Crystal	Space group	Case	Theory	Remark	Highest Γ-point phonon frequency [1/cm]	experimental value
YLuO3	P3m1, #156	at the lattice parameters of LaYO3	PBEsol	without LO-TO splitting	460	-
3C-SiC	-	uniaxial strain ε = -1% along [001]	PBEsol	without LO-TO splitting	793	unstrained SiC (3C (zinc blende), F-43m): highest zone-centre phonon 797.5 cm⁻¹ (292 K, FTIR reflectance)
B2 AlRh	Pm-3m, #221	1.5 GPa	PBEsol	without LO-TO splitting	295	-
ordered Hg0.5Zn0.5S	P3m1, #156	-	PBEsol	without LO-TO splitting	327	-
AlCuTi2	P4/mmm, #123	-	r²SCAN	without LO-TO splitting	368	-
SnPb2S2Se	P-3m1, #164	-	PET-OMAD-S (machine-learned potential)	without LO-TO splitting	201	-
CoTe	P63/mmc	-	PET-OMat-S (machine-learned potential)	without LO-TO splitting	215	-
ordered Sc0.25Ga0.25Al0.5N	P4mm, #99	-	MACE-MPA-0+D3(BJ) (machine-learned potential)	without LO-TO splitting	714	-